Calculated properties

At the LDA level, ScCu2InO4 (space group C2/m) shows a bulk modulus of 152 GPa.
At the GGA-PBE level, Sb_Se in a sheet of W3S4Se2 (x_Sb = 12.5%) shows a vertical height h between the lowest and highest atoms of 3.655 angstrom, a mean dopant-site bond length (CN = 3) of 2.790 angstrom and a per-atom area change ΔA/A_0 of 0.034 %.
At the r2SCAN+rVV10 level, Co substituting for Ni in NiTeSe (space group P3m1) (1 in 9) shows a near-Fermi-level density of states (DOS, window half-width ≈ 0.4 eV) of 0.431 states/eV per atom.
At the r²SCAN level, the ZrCuSiAs (100) surface (space group P4/nmm) (3.6 Å thick film) shows a surface formation energy of 1.49 J m⁻².
At the r²SCAN level, Ir4ZnAlB4 (space group C2/m) shows a near-Fermi-level density of states (DOS, window half-width ≈ 0.4 eV) of 0.212 states/eV per atom.
According to LDA, the Nb2S5 (010) surface (space group Pmmn) (22.6 Å thick film) has a computed band gap of 0.00 eV.
In the lab, bulk In (I4/mmm) shows a band gap of 0 eV (a metal, no gap). According to LDA, the indium metal (0001) surface (space group P6_3/mmc) (8.1 Å thick film) has a computed band gap of 0.00 eV.
At the GGA-PBE level, Li3In (space group I4/mmm) shows a computed band gap of 0.00 eV.